| Crystal | Space group | Functional | Remark | Magnetic moment [μB/atom] | expt. |
|---|---|---|---|---|---|
| rubidium iron titanium oxide (RbFeTi<sub>3</sub>O<sub>8</sub>) | #8 | r²SCAN | - | 0.00 | - |
| rubidium cadmium oxide (Rb<sub>2</sub>CdO<sub>2</sub>) | #60 | r²SCAN | - | 0.00 | - |
| calcium magnesium iron hydride (CaMg<sub>2</sub>FeH<sub>8</sub>) | #164 | r²SCAN | - | 0.00 | - |
| As4 Ga2 Ge1 K2 | #72 | r²SCAN | - | 0.00 | - |
| barium lead zirconium oxide (Ba<sub>2</sub>PbZrO<sub>5</sub>) | #44 | HSE | - | 0.00 | - |
| strontium aluminum fluoride (SrAlF<sub>5</sub>) | #19 | r²SCAN | - | 0.00 | - |
| Y-Ni-Sn compound Y<sub>2</sub>Ni<sub>2</sub>Sn | #71 | r²SCAN | - | 0.00 | - |
| Zr3FeCo4 | Im-3m | r²SCAN | - | 0.97 | - |
| Ce-Ga compound Ce<sub>3</sub>Ga | #221 | r²SCAN | - | 0.99 | - |
| La-Co compound La<sub>5</sub>Co<sub>19</sub> | #166 | r²SCAN | - | 1.12 | - |
| Be2 F2 O1 | #119 | r²SCAN | - | 0.00 | - |
| O1 Se2 V2 | #139 | r²SCAN | - | 0.00 | - |
| TaNbS | P4/nmm | r2SCAN+rVV10 | - | 0.00 | - |
| NdZnPO | R-3m | GGA-PBE | 4f moments left out | 0.00 | saturation moment per atom = 0.42 μB (trigonal rhombohedral bilayer triangular lattice, single crystal, in a saturating field, magnetization) |
| CaMg2SbAs | P3m1 | r²SCAN | - | 0.00 | - |
| manganese cobalt phosphide (MnCoP) | #129 | r2SCAN+rVV10 | - | 1.11 | MnCoP (Pnma): saturation moment per atom = 1 μB (approximate) |
| RbLiSi2O5 | Cc | r²SCAN | - | 0.00 | - |
| Cu1 Sc1 Se1 Sr1 Te2 | #63 | r²SCAN | - | 0.00 | - |
| Zr-Ti-Cu compound Zr<sub>2</sub>TiCu<sub>3</sub> | #194 | GGA-PBEsol | - | 0.00 | - |
| Ca-Ir compound Ca<sub>4</sub>Ir | #227 | r²SCAN | - | 0.00 | - |
| Hf1 Se1 Te1 | #156 | r2SCAN+D3 | - | 0.00 | - |
| copper mercury aluminum iodide (CuHgAlI<sub>6</sub>) | #5 | r2SCAN+rVV10 | - | 0.00 | - |
| Gd-Ir compound GdIr | #225 | r²SCAN | - | 3.49 | - |
| BaBe4O5 | C2/m | r²SCAN | - | 0.00 | - |